Calculated properties

Crystal  Symmetry  System  Functional  Calculated bandgap [eV]  experiment
tetragonal LiCd₂GaTe₄  I-42m  at a pressure of 6 GPa  hybrid DFT (HSE06)  2.39  -
orthorhombic Ba₂Rh₄Ge₂AsP  Amm2  -  DFT (LDA)  0.00  -
TeO3  R-3c  -  RS-DDH  3.25  band gap = 3.25 eV (VF3-type rhombohedral (phase I, beta-TeO3), powder)
Ga2TeSe  P-6m2  +2.4% uniaxial strain along [11-20]  DD-r2SCANH+SOC  0.91  GaTe0.5Se0.5 (alloy, monoclinic, C2/m): band gap = 1.8 eV (nanostructure, photoluminescence)
cubic Ti₃SnC  Pm-3m  -  PBEsol+DMFT  0.00  -
monoclinic AlSiP  Cm  -  AM05  0.94  -
cubic LiPd₂Sn  Fm-3m  -  hybrid DFT (HSE06)  0.00  -
Zn2ZrTi  P4mm  on the lattice of Mg2ZrTi  r2SCAN+rVV10  0.00  -